indium gallium aluminum antimonide (InGa3AlSb5) (R3m), under biaxial strain of +2% in the (0001) plane; revTPSS; cell volume per atom 31.0 A^3/atom
yttrium copper oxide (Y2CuO4) (I4/mmm), P = 2 GPa; PET-OMat-S (machine-learned potential); cell volume per atom 12.4 A^3/atom
chalcopyrite CuGaSe2; PBE; cell volume per atom 22.7 A^3/atom [expt.: volume = 21.76 Å³/atom (293 K, diffraction)]
tin iodide (SnI4) (P2/c); PBE+D3(BJ); cell volume per atom 39.4 A^3/atom [expt.: SnI4 (Pa-3): volume = 46.07 Å³/atom (diffraction)]
potassium manganese aluminum oxide (KMnAl10O17) (R3m); PBE+U; cell volume per atom 11.2 A^3/atom
titanium tungsten oxide (TiWO5) (I4mm); r2SCAN; cell volume per atom 17.3 A^3/atom
indium aluminum nitride (InAlN2) (Pmc21); PET-OMat-S (machine-learned potential); cell volume per atom 13.1 A^3/atom
zinc-blende InAs (F-43m), +0.75% uniaxial strain along [111]; GFN1-xTB (tight binding); cell volume per atom 28.2 A^3/atom [expt.: unstrained InAs (F-43m): volume = 27.79 Å³/atom (diffraction)]
intermetallic TaFe3 (Fm-3m); PBE; cell volume per atom 12.8 A^3/atom
Fe4O3S3 (R32); PET-OMat-S (machine-learned potential) (remark: not the ground state); cell volume per atom 14.5 A^3/atom
In3Ag5O4 (C2/m); PBE; cell volume per atom 20.4 A^3/atom
wurtzite BeS; AM05; cell volume per atom 14.2 A^3/atom